DFT results

Crystal & Symmetry & Case & Method & Computed smallest direct gap [eV] & experiment \\
\hline
SnSi5 (010) surface & Imm2, orthorhombic & 17.8 Å slab, dangling bonds saturated with H & WC & 0.496 & - \\
ordered Cs0.5Li0.5Br (100) surface & P4/nmm, tetragonal & film 13.1 angstroms in thickness & HSE06@PBE & 5.341 & - \\
cubic AlAs & - & - & DFT (LDA) & 1.965 & smallest direct gap = 3.14 eV (zincblende, 300 K, transmission) \\
zinc blende BP (110) surface & - & film 6.4 angstroms in thickness & DFT-HSE06 & 2.281 & BP (F-43m): smallest direct gap = 4.25 eV (film, photo- and electroreflectance) \\
ordered Ge0.5Si0.5O2 (110) surface & C222_1, orthorhombic & film 14.9 angstroms in thickness & rSCAN & 4.937 & - \\
2H-SiC (11-20) surface & - & 6.2 Å slab, dangling bonds saturated with H & DFT-PBEsol & 3.257 & bulk SiC (3C, F-43m): smallest direct gap = 6.0 eV (298 K) \\
InGaAlBSb4 & Cm & (010) surface, 4.3 Å film & DFT-r2SCAN & 1.422 & - \\
AuAlS3 (010) surface & Cc, monoclinic & film 5.6 angstroms in thickness & DFT-PBEsol & 1.367 & - \\
zinc-blende MgSe & F-43m & (110) surface, 6.3 Å film & rSCAN & 3.305 & bulk MgSe (zinc blende, F-43m): band gap = 4.05 eV (300 K) \\
2H ε-GaSe & - & 2D form, layer count 4 & HSE06@PBE & 1.820 & bulk GaSe (P-6m2): smallest direct gap = 2.13 eV (10 K, quoted from Cingolani 1988) \\
scheelite-type ZrSiO4 & - & - & HSE06@PBE & 6.476 & - \\
InGaNAs (11-20) surface & P3m1, trigonal & film 5.6 angstroms in thickness & DFT (LDA) & 0.716 & - \\